Simulation summary

Measurements on Na1 O3 Os1 (Pnma) find a = 5.338, b = 5.383, c = 7.582 Å (orthorhombic perovskite, single crystal, Pbnm setting, single-crystal XRD, on the paper's own axes). According to SCAN, orthorhombic Na1 O3 Os1 [Pnma, #62] has a lattice constant a of 5.354 Å, a cell length b of 7.530 Å and a length of lattice vector c of 5.289 Å. When ScAlO3 (Pnma) is measured, a = 5.232, b = 7.205, c = 4.937 Å (283 K, diffraction, on the paper's own axes). According to vdW-DF3-opt2, scandium aluminate perovskite has a lattice constant a of 5.237 Å, a cell length b of 7.228 Å and a length of lattice vector c of 4.936 Å. In the lab, Au1 Si3 Sr1 (I4mm) shows a = 4.409, c = 9.947 Å. At the PBE+D3 level, tetragonal Au1 Si3 Sr1 [I4mm, #107] shows a lattice constant a of 4.379 Å and a length of lattice vector c of 9.882 Å. As measured, Ho1 Ir2 (Fd-3m) has a = 7.49 Å (C15 Cu2Mg type). According to optB86b-vdW, cubic Ho1 Ir2 [Fd-3m, #227] has a lattice constant a of 7.511 Å. Experiment gives VN (Fm-3m) a = 4.1 Å (fcc). At the PBE level, delta-vanadium nitride shows a lattice constant a of 4.116 Å. Experimentally, PtSb2 (Pa-3) has a = 6.43 Å (300 K). According to rVV10, pyrite-type PtSb2 [Pa-3] has a lattice constant a of 6.639 Å. Experiment gives Pb5Ge3O11 (P3) a = 10.19, c = 10.624 Å (diffraction). According to AM05, trigonal lead germanate [P3, #143] has a lattice constant a of 10.341 Å and a length of lattice vector c of 10.798 Å. When Ba2 In1 Te5 Y1 (Cmc21) is measured, a = 4.514, b = 20.087, c = 14.093 Å (153 K, diffraction, on the paper's own axes). According to PBE+D3, orthorhombic Ba2 In1 Te5 Y1 [Cmc21, #36] has a lattice constant a of 4.520 Å, a cell length b of 20.011 Å and a length of lattice vector c of 14.029 Å. In the lab, TmCd (Pm-3m) shows a = 3.66 Å. At the SCAN level, CsCl-type TmCd shows a lattice constant a of 3.643 Å. Experimentally, Cu2ZnSiS4 (Pmn21) has a = 7.437, b = 6.4, c = 6.139 Å (single crystal, 296 K, single-crystal X-ray diffraction, on the paper's own axes). At the rVV10 level, orthorhombic copper zinc silicon sulfide shows a lattice constant a of 7.407 Å, a cell length b of 6.493 Å and a length of lattice vector c of 6.200 Å. In experiments on Cs2NaFeCl6 (Fm-3m), a = 10.34 Å (300 K, diffraction). At the r2SCAN+D3 level, double perovskite cesium sodium iron chloride [Fm-3m, #225] shows a lattice constant a of 10.284 Å. Experimentally, Fe2Mo3O8 (P63mc) has a = 5.78, c = 10.061 Å (hexagonal polar, 275 K, neutron powder diffraction). According to HSE06+D3, kamiokite (Fe2Mo3O8) (remark: D3 may have made this false) has a lattice constant a of 5.714 Å and a length of lattice vector c of 10.097 Å.